{"compound": "ZrSe2", "space_group": "No. 166", "method": "rVV10", "lowest optical phonon at the zone centre (negative if imaginary) [cm⁻¹]": 90.14}
{"compound": "ScPtSn", "space_group": "F-43m", "method": "PBEsol", "remark": "without LO-TO splitting", "highest zone-center phonon frequency [cm-1]": 219}
{"compound": "ordered In0.5Ga0.5N", "space_group": "No. 166", "system": "at 3 GPa", "expt.": "In0.5Ga0.5N (alloy, wurtzite, P63mc): band gap 1.75 eV (film, 295 K, optical absorption)", "method": "HSE12s", "calculated smallest direct gap [eV]": 2.123}
{"compound": "Sr6SiGeO2", "space_group": "No. 44", "system": "at 2 GPa", "method": "PET-OMAD-S (machine-learned potential)", "volume [Å³/atom]": 24}
{"compound": "AuZn", "space_group": "I41/amd", "expt.": "AuZn (Pm-3m): volume 15.48 Å³/atom (diffraction)", "method": "r2SCAN-L", "volume [Å³/atom]": 16}
{"compound": "Ni5Au", "space_group": "No. 123", "method": "HSE06", "net magnetic moment [μB/atom]": 0.8}
{"compound": "LaAlCl6", "space_group": "Fm-3m", "method": "AM05", "shear modulus (Hill average) [GPa]": 15.95, "Young's modulus (Hill average) [GPa]": 42.22, "elastic constant C11 [GPa]": 99.95, "elastic constant C12 [GPa]": 9.83, "elastic constant C44 [GPa]": 6.54}
{"compound": "Cd2Mg3ZnS6", "space_group": "No. 8", "method": "r2SCAN", "hole mass (harmonic mean over directions) [m_e]": 0.622, "highest zone-centre vibration of the computed cell [cm⁻¹]": 377.8}